DFT results

## NbIr3 [P63/mmc]
DFT-r2SCAN results
volume: 14.8 Å³/atom
measured: NbIr3 (Pm-3m): volume 14.75 Å³/atom (diffraction)